According to GGA-PBEsol, Au<sub>3</sub>Ag<sub>5</sub> [P4/mmm] has a volume of 16.7 Å³/atom. According to r²SCAN, GeAs<sub>2</sub>S<sub>2</sub>Te<sub>2</sub> [Imm2] has a volume of 25.4 Å³/atom. According to PET-OMat-S (machine-learned potential), Sn<sub>2</sub>ZnSe<sub>3</sub> [Immm] has a volume of 25.1 Å³/atom. At the HSE level, TiNi6Pb [P4/mmm] shows a volume of 12.3 Å³/atom. According to mBEEF, Sn<sub>3</sub>Y<sub>2</sub>Si<sub>2</sub> [C2/m] has a volume of 23.2 Å³/atom. At the GGA-PBEsol level, Cd<sub>2</sub>PbSTe<sub>2</sub> [Imm2] (+1.5% biaxial strain in the (001) plane) shows a volume of 34.5 Å³/atom. At the GGA-PBEsol level, Ni<sub>5</sub>AuPt<sub>4</sub> [P4/mmm] (spins ferromagnetic) shows a volume of 13.0 Å³/atom. According to HSE, Ni<sub>6</sub>Ti<sub>7</sub> [R-3m] (+1.5% biaxial strain in the (0001) plane) (remark: doubtful: the cell's symmetry or starting geometry may have kept it from a lower structure) has a volume of 13.5 Å³/atom. At the SevenNet-0 (machine-learned potential) level, Zr5Te4 [I4/m] (-0.8% biaxial strain in the (001) plane) shows a volume of 25.4 Å³/atom. Experimentally, unstrained Zr5Te4 (I4/m) has a volume of 24.74 Å³/atom (293 K, diffraction). At the HSE level, Ag7Cu3 [C2/m] (at 12 GPa) shows a volume of 14.6 Å³/atom. According to r2SCAN+D3(BJ), SeS<sub>2</sub> [P-3m1] has a volume of 21.0 Å³/atom. According to GGA-PBEsol, Rb<sub>3</sub>CsP<sub>2</sub>Cl<sub>10</sub> [Pmm2] has a volume of 30.4 Å³/atom. At the GGA-PBEsol level, Ga<sub>2</sub>Ni<sub>4</sub>ZrHf<sub>3</sub>Sb<sub>2</sub> [C2] (+2.4% uniaxial strain along [001]) shows a volume of 17.6 Å³/atom. At the HISS level, Al<sub>4</sub>Ni<sub>2</sub>PtCo [I4mm] shows a volume of 12.2 Å³/atom. At the HSE level, AgSrAs [P6<sub>3</sub>/mmc] shows a volume of 25.1 Å³/atom. Experimentally, it has a volume of 24.55 Å³/atom (diffraction). At the GGA-PBEsol level, Fe<sub>4</sub>Pt<sub>3</sub>Co [C2/m] shows a volume of 12.9 Å³/atom. At the GGA-PBEsol level, ScInAl2N4 [P3m1] shows a volume of 12.6 Å³/atom. According to PET-OMat-S (machine-learned potential), TiCaO<sub>3</sub> [P4mm] (remark: doubtful: it relaxed to a cell whose proportions differ from the given one's by over 8%) has a volume of 12.9 Å³/atom. In experiments on TiCaO3 (Pnma), the volume is 11.17 Å³/atom (298 K, diffraction). According to r²SCAN, PdTaHf<sub>2</sub>Si<sub>4</sub> [Pmm2] has a volume of 16.1 Å³/atom. According to r²SCAN, Sc<sub>2</sub>S<sub>2</sub>Te [P-3m1] has a volume of 23.0 Å³/atom. According to PET-MAD-S 1.6+D3(BJ) (machine-learned potential), CGa4I6O [R3m] (at 1 GPa) has a volume of 32.5 Å³/atom. At the SevenNet-l3i5 (machine-learned potential) level, trigonal BaSi<sub>2</sub> (+0.8% uniaxial strain along [11-20]) shows a volume of 25.9 Å³/atom. In experiments on unstrained BaSi2 (P-3m1), the volume is 25.20 Å³/atom (diffraction). According to r2SCAN-L, MgCd3Se3Te [Amm2] has a volume of 29.9 Å³/atom. According to PET-MAD-S 1.6 (machine-learned potential), YB<sub>6</sub> [Pm-3m] (+3% uniaxial strain along [111]) has a volume of 9.7 Å³/atom. At the PET-MAD-S 1.6 (machine-learned potential) level, MgLi<sub>2</sub>I<sub>4</sub> [P2/m] shows a volume of 30.4 Å³/atom. According to LAK, InAl3As2P2 [Pm] has a volume of 23.5 Å³/atom. At the GGA-PBEsol level, Fe4Co2PtNi3 [Amm2] (at 9 GPa) shows a volume of 10.8 Å³/atom. According to r2SCAN+D4, C<sub>10</sub>H<sub>10</sub>Br<sub>6</sub>IN<sub>2</sub>P [C2/m] (at 2 GPa) has a volume of 14.3 Å³/atom. At the GGA-PBEsol level, Zn<sub>2</sub>Ba<sub>2</sub>AsSbF<sub>2</sub> [P4mm] shows a volume of 22.0 Å³/atom. At the MACE-MPA-0+D3(BJ) (machine-learned potential) level, β-TeO<sub>2</sub> [Pbca] shows a volume of 15.7 Å³/atom. When it is measured, the volume is 15.36 Å³/atom (diffraction). At the GGA-PBEsol level, In4GaAs3Sb2 [Imm2] shows a volume of 23.7 Å³/atom. According to SevenNet-l3i5+D3(BJ) (machine-learned potential), PdZrHfS<sub>6</sub> [P1] (-1% biaxial strain in the (010) plane) has a volume of 20.1 Å³/atom.